First-principles data

We ran r2SCAN on Fe2 Zn1 (space group #63) and found that its largest atomic magnetic moment is 2.77 μ_B, its saturation magnetic polarisation J_s is 1.64 T, its abs(P(E_F)) is 46 % and its energy gain of the FM state over the most stable alternative spin configuration is 39 meV per magnetic atom. When CuInSe2 (space group P-4m2) is calculated with r2SCAN, the V/N is 24.6 Å^3/atom. When CuInSe2 (I-42d) is measured, the volume is 24.29 Å³/atom (diffraction). When the (0001) surface of LiCaCuSiS4 (space group P31) is calculated with r2SCAN (remark: perhaps lowered by a distortion), the surface energy is 0.45 J/m^2. We ran TASK on Ag4MoO4 (space group I-4) and found that its excess of the minimum direct energy gap over E_g (DFT, TASK functional) is 0.28 eV. When Nb1 Sb1 Si1 (space group #129) is calculated with r2SCAN, the V/N is 18.3 Å^3/atom. When Os2VSi (space group Fm-3m) is calculated with r2SCAN, the density is 14.59 g/cm3, the formation energy ΔE_cp relative to the most competing phases is -32 meV per atom, the cohesive energy of the solid is 6.81 eV per atom and the N(E_F) is 0.39 per eV per atom. When AuS (space group I41/a) is calculated with r2SCAN+rVV10, the formation enthalpy is -0.04 eV per atom. When Be2 Ni3 Si2 (space group #160) is calculated with r2SCAN, the phonon-limited resistivity at 300 K along the most conductive direction (r2SCAN) is 7.49 μΩ cm, the r2SCAN electrical resistivity anisotropy ratio (max/min) is 1.53, the Ziman resistivity ρ_e-ph at T = 77 K (r²SCAN) is 0.70 μΩ cm, the temperature coefficient of the phonon-limited resistivity at 300 K is 0.423 % per K, the r2SCAN Drude scattering time τ at 300 K is 16.9 fs and the ħω_p (r²SCAN) is 5.84 eV. When In4 Mn1 O8 Zn1 (space group #216) is calculated with r2SCAN+U, the density is 6.47 g/cm3 and the formation energy ΔE_cp relative to the most competing phases is 19 meV per atom. When Cu2ZnSiTe3S (space group Cm) is calculated with phonons at Γ and the response to a field (r2SCAN), the low-frequency dielectric constant used as input to AMSET is 12.1 and the effective polar optical phonon energy is 27 meV. We ran r2SCAN on Rb3 Te1(111) (space group #62) and found that its surface energy is 0.13 J/m^2. We ran r2SCAN+U on F6 Li3 U1 (space group #129) and found that its largest atomic magnetic moment is 2.44 μ_B, its saturation magnetic polarisation J_s is 0.00 T and its energy gain of the FM state over the most stable alternative spin configuration is -1 meV per magnetic atom. We ran r2SCAN+rVV10 on Au2 Bi3(11-23) (space group #194) and found that its surface energy is 0.64 J/m^2. We ran r2SCAN on O2 Pb1 Zn1 (space group #61) and found that its shear elastic modulus is 29 GPa and its tensile modulus is 74 GPa. When Ir3 Sb1 Te2 (space group #164) is calculated with r2SCAN+D4, the V/N is 20.3 Å^3/atom. When the (301) surface of Ti3Pt3GaGeSi (space group Cm) is calculated with r2SCAN, the surface energy is 1.71 J/m^2.